DFT results

[PBE0@PBE] Bi1 Sb3 Se2 Te4 [Cm], 2D slab, 2 monolayers: theoretical bandgap = 1.08 eV
[HSE06@PBE] Al4 As3 P1 [P4̄3m]: theoretical bandgap = 2.00 eV
[WC] ScN, (001) film, about 11 Å thick, with In for the outermost Sc (remark: doubtful: the gap is so narrow that the bands may be crossed or inverted): theoretical bandgap = 0.12 eV
[DFT-HSE06] Al3 As2 P1 [I4̄m2], (100) surface, d_slab = 7.9 Å: theoretical bandgap = 1.86 eV
[DFT-HSE06] ScIn2GaO6 [R3]: theoretical bandgap = 4.25 eV
[PBE0@PBE] Ge1 O4 Si1 [C222₁], (110) surface, d_slab = 5.0 Å: theoretical bandgap = 7.14 eV
[DFT-r2SCAN] 2H-SnS₂, 2D slab, 2 monolayers: theoretical bandgap = 1.85 eV; vs observed: SnS2 (P-3m1): band gap = 2.27 eV (monolayer)
[HSEsol] Mg4 O3 S1 [Pm3̄m]: theoretical bandgap = 5.24 eV
[DFT (LDA)] Hf2 S1 Se3 [Pm]: theoretical bandgap = 0.38 eV; vs observed: Hf2 S1 Se3 (alloy, P-3m1): band gap = 1.35 eV (300 K, optical absorption edge)
[DFT (LDA)] Ge4 Se1 Sn1 Te4 [R3m], (112̄0) surface, d_slab = 4.2 Å: theoretical bandgap = 0.88 eV
[HSE06@PBE] ordoñezite (ZnSb₂O₆), (001) surface, d_slab = 18.7 Å: theoretical bandgap = 2.45 eV; vs observed: bulk ZnSb2O6 (P42/mnm): band gap = 3.31 eV (single crystal, 295 K, UV-vis absorption edge)
[PBE+D3] stishovite (SiO2) [P42/mnm], (110) surface, 6.0 Å film: theoretical bandgap = 4.03 eV; vs observed: bulk SiO2 (P42/mnm): optical gap = 8.75 eV (single crystal, 290 K, optical absorption threshold)